Computed values

r2SCAN meta-GGA gives Cr2Hf2C3 [P-1] a density of states N(E) averaged over approximately EF ± 0.4 eV of 0.538 states/eV per atom.

r²SCAN+D3(BJ) gives a sheet of WSSe [Pm] (2 layers) an average nearest-neighbour interatomic distance of 2.444 Å, a distance between the outermost atomic planes of 9.771 Å and a mean interlayer distance of 6.410 Å.

DFT (PBEsol) predicts that a neutral nitrogen vacancy defect (site 1 of 2) in In3NP2 [Cm, #8] (36-atom simulation cell, with respect to the elemental phases) has an E_form of 0.9 eV.

r2SCAN meta-GGA predicts that Fe4P4Ta3V [Pm, #6] has a formation enthalpy of -0.7 eV atom⁻¹.

HSE06 hybrid DFT gives substitutional bismuth on the silicon site in zinc metasilicate [Ibam, #72] (1/8 substitution) a computed max. energy gap near EF of 2.958 eV, a computed E_LUMO − E_HOMO of 1.607 eV, a total spin magnetic moment of the cell of 1 μB and a largest single-site spin moment (m_max) of 0.228 μB.

DFT (PBEsol) gives neutral helium in an interstitial position in B2Ti2V [P4/mbm, #127] (30-atom simulation cell, with respect to the elemental phases) an E_form of 2.9 eV.

vdW-DF-C09 predicts that substitutional selenium on the sulfur site (site 1 of 4) in GaIn3S4 [P2/m, #10] (1/16 substitution) (remark: doubtful: it includes the strain energy of another functional's geometry) has an energy of substitution of 0.4 eV.

DFT (PBEsol) gives CaNi8Y3 [Cm, #8] a density of states N(E) averaged over approximately EF ± 0.4 eV of 0.781 states/eV per atom.

r2SCAN meta-GGA predicts that substitutional zinc on the silicon site in HfSiW [Pnma, #62] (1/8 substitution) has an energy of substitution of 1.4 eV.

r²SCAN+D3(BJ)-ATM predicts that a (100)-oriented tetragonal zircon bismuth vanadate surface [I41/amd, #141] (11.0 Å thick film) has an electron affinity (EA) of 4.9 eV.

HSE06 hybrid DFT predicts that the (110) surface of HfTiMoCu [P4mm] (9.1 Å film) has a computed E_gap of 0.0 eV.

PET-OMat-S (machine-learned potential) gives Ca2GdLi4Pb4Y [C2/m, #12] a volume per atom of 26 Å³ per atom.

BEEF-vdW predicts that substitutional tantalum on the zirconium site (next to 4 S and 2 Se) in SSeZr [Pm, #6] (1/8 substitution) (remark: doubtful: the moment doesn't fit the electron count, so bands are partly filled on this k-mesh) has a total spin magnetic moment of the cell of 0.777 μB and a largest single-site spin moment (m_max) of 0.294 μB.

rVV10 gives a two-dimensional structure of Se4SnTi [P2/c, #13] (number of layers: 2) an ionisation energy of 5.9 eV.

HSE06 hybrid DFT predicts that a (110) film of Tl5BiTe4 (about 9 Å thick (on the ordered crystal's own axes)) has an ionisation energy of 4.7 eV.

r2SCAN meta-GGA predicts that a (10-11)-oriented Pd2Te3 surface [R-3c, #167] (11.5 Å thick film) has a WF of 5.0 eV.

r2SCAN meta-GGA gives substitutional germanium on the gallium site in GaIn2P2Sb [Imm2, #44] (1/5 substitution) a computed max. energy gap near EF of 0.584 eV and a computed E_LUMO − E_HOMO of 0.000 eV.

DFT (PBEsol) predicts that Mo5Ta [C2/m, #12] has a density of states N(E) averaged over approximately EF ± 0.4 eV of 0.549 states/eV per atom, an isotropic shear modulus μ (Hill approximation) of 123.8 GPa, an aggregate Young's modulus Y (VRH) of 322.1 GPa, a polycrystalline Poisson's ratio ν (Hill average) of 0.302, a longitudinal acoustic velocity (polycrystalline average) of 6.105 km s⁻¹ and a vt (polycrystal) of 3.254 km s⁻¹.

DFT (PBEsol) gives neutral antisite gallium on the selenium sublattice in Cr2GaSe4 [Fd-3m, #227] (28-atom simulation cell, with respect to the elemental phases) an E_form of 2.3 eV.

SevenNet-l3i5 (machine-learned potential) gives Co7Ni [Fm-3m, #225] a formation enthalpy of 0.0 eV atom⁻¹.

r2SCAN meta-GGA gives Na2PtSe2 [Cmc21, #36] a computed E_gap of 1.1 eV.

DFT (PBEsol) predicts that ilmenite-type LiNbO3 [R-3] has an a-axis length of 5.195 Å and a lattice constant c of 14.18 Å. Experiment gives LiNbO3 (R-3) a = 5.212, c = 14.356 Å (powder, Powder X-ray Rietveld refinement).

DFT-LDA predicts that a neutral Sn interstitial in AuIn2Sn2Sb [R-3m] (24-atom cell) (remark: doubtful: the cells may differ in a second way, such as a distortion that only some of them made, so their differences needn't come from the stated change) has a density of states N(E) averaged over approximately EF ± 0.4 eV of 0.425 states/eV per atom.

rSCAN gives substitutional cadmium on the aluminum site (site 5 of 6) in Al2AsSb [Pm, #6] (8.33% Cd-doped) (remark: doubtful: the moment doesn't fit the electron count, so bands are partly filled on this k-mesh) a total spin magnetic moment of the cell of 0.555 μB and a largest single-site spin moment (m_max) of 0.072 μB.